{"compound": "strontium zirconium titanium oxide (Sr2ZrTiO6)", "space_group": "I4/m, No. 87", "method": "DFT-PBEsol", "formation energy [eV/atom]": -3.3}
{"compound": "magnesium cadmium zinc oxide (MgCd2Zn3O6)", "space_group": "C2, No. 5", "method": "DFT-PBE", "formation energy [eV/atom]": -1.5}
{"compound": "hafnium tungsten iridium oxide (HfWIr2O8)", "space_group": "Pmmm, No. 47", "method": "r2SCAN+rVV10", "remark": "doubtful: it includes the strain energy of another functional's geometry", "formation energy [eV/atom]": -1.9}
{"compound": "In2Ga2As3N", "space_group": "Pm, No. 6", "method": "DFT-r2SCAN", "remark": "doubtful: it includes the strain energy of another functional's geometry", "formation energy [eV/atom]": -0.3}
{"compound": "GeSb2Se2Te2", "space_group": "R3m, No. 160", "method": "rVV10", "formation energy [eV/atom]": -0.2}
{"compound": "Ge2SeTe", "space_group": "Pmc2_1, No. 26", "method": "r2SCAN+rVV10", "formation energy [eV/atom]": -0.1}
{"compound": "gamma TiAl", "method": "DFT-PBE", "remark": "doubtful: it includes the strain energy of another functional's geometry", "formation energy [eV/atom]": -0.4, "lab value": "formation enthalpy -72.7 kJ/mol"}
{"compound": "Bi2Sb2Se3Te3", "space_group": "Pm, No. 6", "method": "PBE+D3(BJ)", "formation energy [eV/atom]": -0.2}